DFT results

[PBE+D3(BJ)] HfSnSe4 [P2/m], sheet, 1 layer: average nearest-neighbor distance = 2.689 Å, z_max − z_min of the atomic positions = 3.205 Å, unit-cell edge length a = 3.714 Å, length of lattice vector b = 6.694 Å
[DFT-r2SCAN] PtGe2 [Pnnm], neutral Pt-on-Ge antisite, 24-atom cell: mean density of states in a window of roughly ±0.4 eV centred on E_F = 0.394 states/eV per atom
[AM05] tetragonal CuCr2Se4 [I4_1/amd]: mean density of states in a window of roughly ±0.4 eV centred on E_F = 0.354 states/eV per atom, spin polarization P close to the Fermi level = 66.79 %, largest on-site spin moment = 2.805 Bohr magnetons; vs measured: CuCr2Se4 (Fd-3m): ordered moment = 2.64 μB (single crystal, for Cr, polarized neutron diffraction)
[DFT-r2SCAN] θ-Al2O3 [C2/m], (100) surface, 17.4 Å film: electron affinity χ = 1.89 eV; vs measured: Al2O3 (amorphous): electron affinity = 3 eV
[DFT-PBEsol] GeGa2Te4, neutral Te monovacancy (next to 6 Ga) in a sheet, 28-atom cell (remark: doubtful): E_vac − E_F = 4.73 eV
[HSE06@PBE] monoclinic gallium selenide [C2/m], 2D slab, 2 layers: theoretical bandgap energy = 2.06 eV; vs measured: GaSe (monolayer, P-6m2): band gap = 3.5 eV (monolayer, film, scanning tunnelling spectroscopy)
[DFT-r2SCAN] trigonal MgZnO2 [P3m1], neutral O monovacancy (site 5 of 6), 48-atom cell, from the pure elements: formation energy E_f = 5.80 eV
[DFT-r2SCAN] low quartz (silica), (0001) facet, 7.4 Å film: VBM depth below vacuum = 8.82 eV; vs measured: SiO2 (amorphous): ionisation energy = 9.4 eV
[PW91] tetragonal VFe2Co [P4/mmm], (1 1 0) facet, 8.1 Å film (remark: doubtful): E_vac − E_F = 4.58 eV
[PBE+D3(BJ)] rhombohedral GeCrTe3 [R-3], 2D slab, 2 layers: cleavage energy E_cl = 0.45 J m⁻²
[PBE+D3(BJ)] monoclinic WMoS2Te2 [Cm], 2D slab, 1 layer (remark: doubtful): electron affinity χ = 4.62 eV
[PET-MAD-S 1.6 (machine-learned potential)] Ta2NbC3 [I4/mmm], (001) surface, 6.7 Å film: specific surface energy = 1.55 J m⁻²
[DFT-PBEsol] HfZrSe4 [I-4m2], (100) surface, 10.5 Å film: VBM depth below vacuum = 5.78 eV
[HSE06@PBE] Cs2ZrI6 [Fm-3m], (111) surface, 20.0 Å film: VBM depth below vacuum = 6.11 eV
[DFT-PBE] PtNiAl3, (11-20) slab, about 8 Å thick: unit-cell edge length a = 5.087 Å, length of lattice vector b = 7.182 Å, average nearest-neighbor distance = 2.470 Å, z_max − z_min of the atomic positions = 6.295 Å
[SCAN] MoSSe [P3m1]: theoretical direct band gap = 1.115 eV
[DFT-PBEsol] orthorhombic TiWTa4Al18 [Cmmm]: mean density of states in a window of roughly ±0.4 eV centred on E_F = 0.230 states/eV per atom
[DFT-r2SCAN] tetragonal YSc2InN4 [I4/mmm], (1 0 0) facet, 11.6 Å film: specific surface energy = 1.08 J m⁻²
[DFT-r2SCAN] tetragonal MgTaNbO6 [P4_2nm], neutral O monovacancy (site 2 of 3), 36-atom cell, from the pure elements: formation energy E_f = 6.64 eV
[DFT-PBEsol] rhombohedral antimony, (11-20) facet, 8.7 Å film: specific surface energy = 0.45 J m⁻²
[MACE-MPA-0 (machine-learned potential)] monoclinic Lu2GeSiO7 [Cm]: bulk modulus = 148 GPa
[DFT-r2SCAN] Ti5Nb [Cm]: volume = 17.4 A^3/atom
[DFT-PBE] HfSeTe, Te-site Cl in a sheet, 8.33% Cl (remark: doubtful): E_vac − E_F = 4.62 eV
[vdW-DF2] orthorhombic In3GaP2Sb2 [Fmm2] (remark: doubtful: it includes the strain energy of another functional's geometry): ΔE_f = -0.05 eV/atom